crystal & space group & case & method & remark & result & lab value \\
\hline
(1 0 0)-oriented LiGaS2 surface & Pmn2_1 & 17.1 Å thick film & DFT (PBEsol) & - & surface energy 0.39 J/m² & - \\
Bi2O2Se & I4/mmm & - & DFT-LDA & - & volume 18.3 Å³ per atom & volume = 18.49 Å³/atom (diffraction) \\
SnO2 & - & P atom occupying an O lattice site (PO) in a sheet, 7.14% P substitution & DFT (PBEsol) & - & net spin moment of the cell 1 μB; largest spin moment on one atom 0.295 μB & - \\
K2PtSi2 & P-3m1 & - & HSE06 hybrid DFT & doubtful: the step to a band edge, which was taken from another method's bands, may not hold here & theoretical smallest direct gap 0.312 eV & - \\
BaSrTi2O6 & Fm-3m & - & DFT (PBEsol) & - & formation energy -3.27 eV per atom & - \\
(0 0 1)-oriented monoclinic Ag2CO3 surface & - & 9.8 Å thick film & DFT (PBEsol) & - & electron affinity 4.98 eV & - \\
ZrPtSe3Te & Cm & - & PBE+D3(BJ) & - & volume 24.1 Å³ per atom & - \\
Sn4S5TeSe2 & Cm & - & rVV10 & doubtful: it includes the strain energy of another functional's geometry & formation energy -0.35 eV per atom & - \\